Computed values

Heusler MnFe2Al (Fm-3m), on the lattice of VFe2Al; PBEsol; mean distance to the closest neighbouring atom: 2.442 Å; mean distance d_avg of the 8 nearest atoms from the Mn site: 2.442 Å
orthorhombic perovskite AlO₃Sc; rigid-ion Morse (force field); volume per atom: 9.5 Å³ per atom [measured: volume 9.30 Å³/atom (293 K, diffraction)]
monoclinic GeK₂O₄Pb (C2, #5); SevenNet-0+D3(BJ) (machine-learned potential); ΔHf: -1.68 eV per atom
orthorhombic MoSb₂ (Pnnm, #58); PBE; volume per atom: 23.9 Å³ per atom
GaAs (P63/mmc); PBE; K0: 64 GPa [measured: GaAs (F-43m): bulk modulus 74.8 GPa (single crystal, 300 K, from single-crystal elastic constants)]
trigonal InN₂Sc (P3̄m1, #164), +2.4% uniaxial strain along [0001]; HSE06; calculated bandgap: 1.66 eV
CoCuSbAs (P3m1); r2SCAN; calculated bandgap: 0.00 eV
marcasite-type RuSb₂; PBEsol; a-axis length: 5.956 Å; cell parameter along the b axis: 6.660 Å; lattice parameter c: 3.176 Å; mass per unit volume: 9.084 g/cc; mean distance to the closest neighbouring atom: 2.615 Å; shortest Ru–X distance (X in the first shell): 2.615 Å [measured: a = 5.951, b = 6.674, c = 3.179 Å (X-ray diffraction, on the paper's own axes), density 9.063 g/cm³ (loellingite, 298 K)]
α-B₆O, -1.5% uniaxial strain along [0001]; SCAN; strain energy: 2.677 meV/atom; σ_uniaxial (tensile > 0): -7.445 GPa
tetragonal MnSn₂ (I4/mcm, #140), +1% uniaxial strain along [100], other dimensions held; PET-OMat-S (machine-learned potential); strain energy: 0.909 meV/atom; σ_uniaxial (tensile > 0): 1.425 GPa
monoclinic GeNi₄Si₃ (Pm, #6), +1.2% biaxial strain in the (001) plane; PBEsol; longest center-to-vertex distance in the Ni coordination polyhedron: 2.803 Å; strain along the (001) plane normal: -1.357 %
hcp Er; WC (remark: not the ground state); total magnetic moment per atom: 2.48 μB/atom [measured: saturation moment per atom 9.1 μB]